First-principles data

LiMnAs [#129] / r2SCAN+rVV10 / maximum local magnetic moment: 4.01 Bohr magnetons / magnetization: 0.00 T / lowest energy among non-FM spin configurations, referenced to FM: -435.5 meV per magnetic atom; vs expt.: ordered moment = 3.72 μB (tetragonal, antiferromagnetic, for Mn, 1.6 K, neutron powder diffraction)
CePtIn2 [Cmcm] / r2SCAN / maximum local magnetic moment: 1.06 Bohr magnetons / magnetization: 0.16 T / absolute DOS spin polarization at E$_{F}$: 14 % / lowest energy among non-FM spin configurations, referenced to FM: 6 meV per magnetic atom
FeF3 [I4/mmm] / r2SCAN+U / maximum local magnetic moment: 4.08 Bohr magnetons / magnetization: 0.00 T / lowest energy among non-FM spin configurations, referenced to FM: -153 meV per magnetic atom; vs expt.: FeF3 (Fd-3m): ordered moment = 3.32 μB (for Fe, by neutron scattering); FeF3 (R-3c): saturation magnetisation = 0.004 T (300 K, weak ferromagnetic moment)
SrCrF4 [I4/mcm] / HSE06 / maximum local magnetic moment: 3.08 Bohr magnetons / magnetization: 0.52 T / lowest energy among non-FM spin configurations, referenced to FM: 0.0 meV per magnetic atom
CaMoO3 [Pnma] / r2SCAN+U / maximum local magnetic moment: 1.05 Bohr magnetons / lowest energy among non-FM spin configurations, referenced to FM: -39 meV per magnetic atom
Mn$_{2}$NiCu$_{2}$ [#139] / r2SCAN / maximum local magnetic moment: 3.82 Bohr magnetons / magnetization: 1.63 T / absolute DOS spin polarization at E$_{F}$: 19 % / lowest energy among non-FM spin configurations, referenced to FM: 42 meV per magnetic atom
LiFe$_{6}$PtN$_{2}$ [#71] / r2SCAN / maximum local magnetic moment: 3.07 Bohr magnetons / magnetization: 1.76 T / absolute DOS spin polarization at E$_{F}$: 34 % / lowest energy among non-FM spin configurations, referenced to FM: 81 meV per magnetic atom
GdLu$_{3}$S$_{6}$ [#11] / r2SCAN (remark: the magnetic order is undecided) / maximum local magnetic moment: 6.99 Bohr magnetons / magnetization: 0.37 T / lowest energy among non-FM spin configurations, referenced to FM: 0.0 meV per magnetic atom